Computed values

1. ilmenite MgO₃Ti: revPBE volume 10.8 Å³/atom; vs experimental value: volume 10.25 Å³/atom (diffraction)
2. antifluorite Be2B (space group Fm-3m): vdW-DF3-opt2 bulk modulus 149 GPa; vs experimental value: bulk modulus 124 GPa (298 K, adiabatic)
3. AlC₃Ta₄ (space group P6₃/mmc, no. 194): r2SCAN0 elastic constant C33 491 GPa, elastic constant C44 146 GPa, elastic constant C66 183 GPa
4. D8m Mo₅Si₃: r2SCAN-L volume 14.3 Å³/atom; vs experimental value: volume 14.17 Å³/atom (diffraction)
5. Mg₃N₄SiSr (space group I4₁/a, no. 88): rVV10 formation energy -1.08 eV/atom
6. B₂CLuNi₂ (space group I4/mmm, no. 139): revPBE net magnetic moment 0.00 μB/atom
7. BaGa4Se7 (space group Pc): vdW-DF3-opt2 volume 26.4 Å³/atom; vs experimental value: volume 26.01 Å³/atom (93 K, diffraction)
8. Mo₂N (space group I4₁/amd, no. 141): r2SCANh bulk modulus 333 GPa; vs experimental value: Mo2N (phase not stated): bulk modulus 301 GPa
9. Ba₆Ge₂₅ (space group P4₁32, no. 213): r2SCANh formation energy -0.31 eV/atom
10. Sm2Mn3Sb4S12 (space group C2/m): rev-vdW-DF2 formation energy -0.85 eV/atom
11. chalcopyrite CuGaS2 (space group I-42d): rVV10 elastic constant C33 103 GPa, elastic constant C44 46.8 GPa, elastic constant C66 48.1 GPa
12. NaCaB₅O₆(OH)₆·5H₂O (space group P1̄, no. 2): AM05, Reuss's bound, as under hydrostatic pressure bulk modulus 35 GPa
13. α-ClCs: PBE0 volume 36.2 Å³/atom; vs experimental value: volume 35.04 Å³/atom (diffraction)
14. monoclinic GeP (space group C2/m, no. 12), r2SCAN+rVV10 optimized structure: QSGW with the vertex computed band gap 1.25 eV; vs experimental value: band gap 0.9 eV
15. orthorhombic EuF₃: rev-vdW-DF2 formation energy -3.78 eV/atom; vs experimental value: formation enthalpy -1584 kJ/mol
16. W5Si3-type Si₃V₅: OFR2 lattice constant a 9.323 Å, lattice constant c 4.685 Å; vs experimental value: a = 9.428, c = 4.756 Å (tetragonal, W5Si3 type, high-temperature phase)
17. tetragonal BaO₃Ti (space group P4mm, no. 99): DFT-r2SCAN lattice constant a 3.972 Å, lattice constant c 4.113 Å; vs experimental value: a = 3.992, c = 4.036 Å (tetragonal perovskite, 298 K)
18. eitelite C₂MgNa₂O₆: vdW-DF3-opt2 formation energy -2.02 eV/atom
19. alpha-MnMoO₄: DFT (LDA) (remark: it relaxed far from the starting structure) lattice constant a 9.567 Å, lattice constant b 8.713 Å, lattice constant c 7.652 Å, cell angle β 114.40 degrees; vs experimental value: a = 10.469, b = 9.516, c = 7.143 Å (single crystal, single-crystal X-ray diffraction, on the paper's own axes)
20. rhombohedral Br₆Cs₄Pb: r2SCAN+D3 formation energy -1.81 eV/atom
21. orthorhombic OsB2 (space group Pmmn): LAK bulk modulus 311 GPa; vs experimental value: bulk modulus 365 GPa
22. SrBi2O6 (space group P-31m): DFT-r2SCAN lattice constant a 5.574 Å; vs experimental value: a = 5.541, c = 5.34 Å (diffraction)
23. rock-salt SnTe (space group Fm3̄m, no. 225): PBE+D3 bulk modulus 46 GPa; vs experimental value: bulk modulus 42 GPa (rock-salt)
24. cubic O₂Th: revPBE elastic constant C33 342 GPa, elastic constant C44 64.3 GPa, elastic constant C66 64.3 GPa; vs experimental value: C44 79.7 GPa (fluorite, single crystal, 300 K, ultrasonic pulse-echo)
25. CaMn2O4 (space group Pbcm): vdW-DF3-opt2 computed band gap 1.41 eV
26. YAH (AlO₃Y): SCAN volume 11.7 Å³/atom; vs experimental value: volume 12.34 Å³/atom (diffraction)
27. Cu₃K₃S₇Th₂ (space group Cmcm, no. 63): RPBE volume 25.5 Å³/atom; vs experimental value: Cu3K3S7Th2 (Pbcn): volume 23.32 Å³/atom (273 K, diffraction)
28. pseudo-hollandite Cr₅Se₈Tl: optB88-vdW spin moment of Cr 2.72 μB
29. hexagonal Ce₂O₃: DFT-PBE formation energy -3.28 eV/atom; vs experimental value: formation enthalpy -429.31 kcal/mol (hexagonal, 298.15 K, oxygen bomb calorimetry)
30. antifluorite Rb2O (space group Fm-3m): DFT-PBE lattice constant a 6.867 Å; vs experimental value: a = 6.74 Å (fluorite, X-ray diffraction)
31. hcp Y (space group P63/mmc): vdW-DF3-opt2 volume 31.7 Å³/atom; vs experimental value: volume 33.79 Å³/atom (diffraction)
32. pretulite (O₄PSc): BLYP (remark: the highest of several in any direction) LO phonon at Γ 1128 cm⁻¹